r2SCAN run on SrCaSn2O6 [P4/mmm] finished: volume = 13.2 Å³ per atom
PBEsol run on Tl2SnSb2Se6 [P-31m] finished: volume = 28.8 Å³ per atom
r2SCAN+U run on CuFe2V3O12 [P-1] finished: volume = 12.9 Å³ per atom
r2SCAN+rVV10 run on Pb7SiTe8 [Fm-3m] finished: volume = 33.0 Å³ per atom
r2SCAN run on Heusler Co2FeIn [Fm-3m] finished: volume = 13.1 Å³ per atom [measured: volume = 11.67 Å³/atom (diffraction)]
HSE06 run on KLaO2 [R-3m] finished: volume = 18.6 Å³ per atom [measured: volume = 18.49 Å³/atom (diffraction)]
r2SCAN run on Nb5S4 [I4/m] finished: volume = 17.3 Å³ per atom
r2SCAN+rVV10 run on Al5As3Se3 [Pmm2] finished: volume = 23.8 Å³ per atom
r2SCAN+U run on NiVO3 [P-1] finished: volume = 9.8 Å³ per atom
r2SCAN+rVV10 run on Ti4NbTe8 [C2/m] finished: volume = 26.1 Å³ per atom
HSE06 run on Cr2Ta2O11 [R-3m] finished: volume = 16.1 Å³ per atom
rev-vdW-DF2 run on Cl [Cmce] finished: volume = 25.8 Å³ per atom [measured: volume = 28.35 Å³/atom (100 K, diffraction)]
r2SCAN run on Ba2OTe [P4/nmm] finished: volume = 32.4 Å³ per atom [measured: volume = 31.49 Å³/atom (200 K, diffraction)]
r2SCAN run on Fe13Ge3 [Pm-3m] finished: volume = 12.0 Å³ per atom
r2SCAN+rVV10 run on Al2Si2O7 [C2/c] finished: volume = 10.4 Å³ per atom
HSE06 run on Ba8Mn8O21 [Pm] finished: volume = 14.1 Å³ per atom
r2SCAN+rVV10 run on PtTe2 [P-3m1] finished: volume = 25.0 Å³ per atom [measured: volume = 24.43 Å³/atom (diffraction)]
r2SCAN run on Ca3NiGe3 [C2/m] finished: volume = 21.8 Å³ per atom
r2SCAN run on Fe3Ni8 [C2/m] finished: volume = 10.9 Å³ per atom
r2SCAN+rVV10 run on Na3AsS4 [I-43m] finished: volume = 21.3 Å³ per atom
HSE06 run on Lu2Mn2O7 [Fd-3m] finished: volume = 10.7 Å³ per atom
r2SCAN run on Mg14ZnGa [P-6m2] finished: volume = 21.3 Å³ per atom
r2SCAN run on MnCu3 [Pm-3m] finished: volume = 12.4 Å³ per atom
r2SCAN+rVV10 run on Ca5Al9 [R-3m] finished: volume = 22.3 Å³ per atom
r2SCAN run on ScFe8In4 [I4/mmm] finished: volume = 15.8 Å³ per atom
r2SCAN run on KGdZn2Ge2 [P63/mmc] finished: volume = 24.1 Å³ per atom
r2SCAN run on Mg3Ag7Hg2 [C2/m] finished: volume = 18.2 Å³ per atom
r2SCAN run on Sc5SbS4 [Immm] finished: volume = 19.2 Å³ per atom
r2SCAN run on Co5SiB2 [I4/mcm] finished: volume = 9.2 Å³ per atom
r2SCAN run on Pd2SnGe [Pbcm] finished: volume = 18.2 Å³ per atom
r2SCAN run on Ba8Sb4H2O [I4/mmm] finished: volume = 34.4 Å³ per atom
SCAN run on MgTiF6 [R-3] finished: volume = 12.9 Å³ per atom